First-principles data

Q: What does LDA give for a neutral B vacancy (site 2 of 2) in GaAl3B2N6 [Cm] (36-atom cell)?
A: The total spin moment ms of the cell is 1 μ_B and the largest local spin magnetic moment μ_spin is 0.432 μ_B.

Task: estimate the rigid-ion Morse (force field) result for aluminum tin oxide (Al2SnO5) [Cmcm].
Answer: Debye temperature (elastic) 628.7 K

Q: What does r2SCAN+D3(BJ) give for intermetallic YTh3 [Pm-3m] (remark: doubtful)?
A: The mean carrier speed at the Fermi energy is 3.709 10⁵ m/s.

Task: estimate the HSE03 result for the In3P2As (100) surface [I-4m2] (6.4 Å thick layer).
Answer: ionization energy 5.36 eV

Q: What does GGA-PBE give for a freestanding sheet of ordered Mo0.75W0.25S2?
A: The electron affinity χ is 4.23 eV.

Q: What does PW91 give for Al3InP2As2 [Pm] (remark: doubtful: it includes the strain energy of another functional's geometry)?
A: The ΔHf is -0.49 eV atom⁻¹.

Q: What does r²SCAN give for the neutral S vacancy (next to 2 Ge and 1 Sn) in a sheet of Sn2GeS2Se4 (27-site supercell, all Δμ = 0 relative to the elemental phases) (remark: doubtful: it includes the strain energy of another functional's geometry)?
A: The formation energy is 0.99 eV.

Q: What does GGA-PBE give for the ordered Ta0.25Nb0.75O2 (010) surface [Cmmm] (10.5 Å thick layer)?
A: The avg. NN distance rNN is 1.973 Å, the slab thickness d between the centres of the outermost atoms is 9.593 Å and the shortest interatomic distance is 1.859 Å.

Q: What does PBE0@PBE give for HfZrGe2O8 [I-4]?
A: The calculated maximum bandgap in the neighbourhood of the Fermi energy is 6.649 eV and the calculated HOMO-LUMO gap is 6.649 eV.

Q: What does LDA give for the (001) surface of monoclinic ZrO2 [P21/c] (5.2 Å film) (remark: doubtful: it includes the strain energy of another functional's geometry)?
A: The surface energy σ is 1.62 J/m².
In experiments on ZrO2 (monoclinic, P21/c), the mean surface energy is 1.9 J/m² (surface enthalpy, derived from experimental data).

Task: estimate the vdW-DF result for indium monosulfide [I4/mcm].
Answer: V/N 28.8 Å^3/atom
In the lab, InS (Pnnm) shows a volume of 23.29 Å³/atom (diffraction).

Q: What does GGA-PBE give for ordered AlP0.5As0.5 [Cm]?
A: The lattice parameter along the a axis is 13.17 Å, the length of lattice vector b is 3.971 Å and the cell length c is 6.879 Å.